DFT results

triclinic CaNi35Zn44 (space group P-1) was studied in r2SCAN meta-GGA, where its bulk modulus equals 135 GPa.
rhombohedral Cu2Te3I2 (space group R-3m) was studied in r²SCAN+rVV10, where its bulk modulus equals 30 GPa.
Within DFT (PBEsol), monoclinic Y2Si2O7 (space group C2) is found to have a bulk modulus of 102 GPa. As measured, Y2Si2O7 (γ, P21/c) has a bulk modulus of 112 GPa (ceramic).
Within r2SCAN meta-GGA, tetragonal VNi12CuZn2 (space group I4/mmm) is found to have a bulk modulus of 206 GPa.
Within r²SCAN+rVV10, 2H-NbS2 (space group P63/mmc) is found to have a bulk modulus of 51 GPa. As measured, NbS2 (3-layer polytype, R3m) has a bulk modulus of 57 GPa (powder X-ray diffraction in a diamond anvil cell to 14 GPa).
orthorhombic W5Re2C7 (space group Amm2) was studied in r2SCAN meta-GGA, where its bulk modulus equals 415 GPa.
Within r2SCAN meta-GGA, cubic Tl2Ti2O7 (space group Fd-3m) is found to have a bulk modulus of 181 GPa.
Within r2SCAN meta-GGA, tetragonal Ca2Sc5As5S2 (space group I4/mmm) is found to have a bulk modulus of 81 GPa.
triclinic Sr4La2Bi2Mg3NiTa4O24 (space group P-1) was studied in r2SCAN meta-GGA, where its bulk modulus equals 151 GPa.
orthorhombic Ni3InC (space group Cmcm) was studied in r2SCAN meta-GGA, where its bulk modulus equals 157 GPa.
hexagonal Ga4Se3S (space group P63mc) was studied in r²SCAN+rVV10, where its bulk modulus equals 33 GPa.
HgSbAs (space group R3m) was studied in r²SCAN+rVV10, where its bulk modulus equals 19 GPa.
orthorhombic ZnGa2GeAsP3 (space group Cmc21) was studied in r2SCAN meta-GGA, where its bulk modulus equals 82 GPa.
orthorhombic ZnBe2S3 (space group Cmc21) was studied in r2SCAN meta-GGA, where its bulk modulus equals 90 GPa.
hexagonal Mn3Fe3SiBP (space group P-6) was studied in r2SCAN meta-GGA, where its bulk modulus equals 182 GPa.
Within r2SCAN meta-GGA, trigonal Li3Hf6N8 (space group P-3m1) is found to have a bulk modulus of 176 GPa.